Calculated properties

ZrSrN2 (space group P4/nmm), lattice fixed to that of SrTiN2
functional: evGW0@r2SCAN
theoretical lowest direct bandgap: 2.135 eV

GaAlIn2Te6 (space group P1)
functional: EV93
theoretical lowest direct bandgap: 1.157 eV

β-indium(II) selenide, under uniaxial strain of -1% in the [1-100] direction
functional: r2SCAN+D3(BJ)
theoretical lowest direct bandgap: 0.940 eV
expt.: InSe (P63/mmc): band gap 1.34 eV (as the energy of the lowest free exciton, at 17 K, by optical absorption, on a single crystal)

Ge2BiGaTe5 (space group Cm)
functional: PBEsol
remark: doubtful: the gap is so narrow that the bands may be crossed or inverted
theoretical lowest direct bandgap: 0.256 eV

GaKSe2 (space group C2/c), +1.6% (001) biaxial strain
functional: HSE06
theoretical lowest direct bandgap: 3.437 eV

CuYCaS3 (space group C2/m)
functional: r2SCAN+D3(BJ)-ATM
theoretical lowest direct bandgap: 0.778 eV

strontium zincate (space group R-3m), +2% (10-10) biaxial strain
functional: DD-RSH-CAM+SOC
theoretical lowest direct bandgap: 6.043 eV
expt.: SrZnO2 (Pnma): band gap 3.95 eV (nanostructure, optical absorption edge)

CdSrK2Cl6 (space group Fm-3m)
functional: HSE06
theoretical lowest direct bandgap: 5.571 eV

Pb2SrO2I2 (space group C2/m), under biaxial strain of +3% in the (001) plane, other dimensions fixed
functional: DD-r2SCANH+SOC
theoretical lowest direct bandgap: 3.916 eV

Al2PSb (space group R3m), -1.5% (10-10) biaxial strain
functional: r²SCAN
theoretical lowest direct bandgap: 0.758 eV

Li3RbCsI5 (space group Cm)
functional: LDA
theoretical lowest direct bandgap: 3.809 eV

YTeH (space group P-6m2), -3.6% uniaxial strain along [0001]
functional: DD-RSH-CAM
theoretical lowest direct bandgap: 2.039 eV